{"compound": "Ce₆Si₄S₁₇", "space_group": "P1̄, no. 2", "lab value": "volume 23.41 Å³/atom (diffraction)", "method": "r2SCAN+D4", "volume [Å³ per atom]": 23.5}
{"compound": "Ba4Au3Ge20", "space_group": "Pm-3n", "method": "LAK", "formation energy [eV per atom]": -0.28}
{"compound": "α-potassium nitrate", "method": "revPBE", "electronic permittivity": 1.93}
{"compound": "NbAu₂", "space_group": "P6/mmm, no. 191", "lab value": "volume 16.89 Å³/atom (diffraction)", "method": "r2SCAN0", "volume [Å³ per atom]": 16.9}
{"compound": "corundum-type titanium(III) oxide", "method": "revTPSS", "elastic constant C33 [GPa]": 312, "elastic constant C44 [GPa]": 97.8, "elastic constant C66 [GPa]": 87.2}
{"compound": "alpha-tungsten disilicide", "lab value": "formation enthalpy -22.168 kcal/mol (298 K)", "method": "HSEsol", "formation energy [eV per atom]": -0.43}
{"compound": "cubic indium phosphide", "space_group": "F4̄3m, no. 216", "lab value": "formation enthalpy -88.7 kJ/mol, or -0.46 eV/atom (298 K)", "method": "BLYP", "formation energy [eV per atom]": -0.29}
{"compound": "Ba₂GdInSe₅", "space_group": "Cmc2₁, no. 36", "system": "structure relaxed with r2SCAN+rVV10", "lab value": "band gap 2.24 eV (diffuse reflectance)", "method": "PBE0", "theoretical band gap [eV]": 2.67}
{"compound": "cubic strontium titanate", "method": "DFT-r2SCAN", "cohesive energy [eV per atom]": 6.44}
{"compound": "sodium ditungstate", "space_group": "Cmce, no. 64", "lab value": "formation enthalpy -574.8 kcal/mol (298 K)", "method": "PBE+U", "formation energy [eV per atom]": -2.26}
{"compound": "HgCl", "space_group": "I4/mmm", "lab value": "formation enthalpy -265.37 kJ/mol for Hg2Cl2, or -0.68759 eV/atom (calomel, 298 K)", "method": "HSEsol", "formation energy [eV per atom]": -0.65}
{"compound": "Rb5Li6B11O22", "space_group": "C2", "lab value": "volume 12.34 Å³/atom (153 K, diffraction)", "method": "r2SCANh", "volume [Å³ per atom]": 12.3}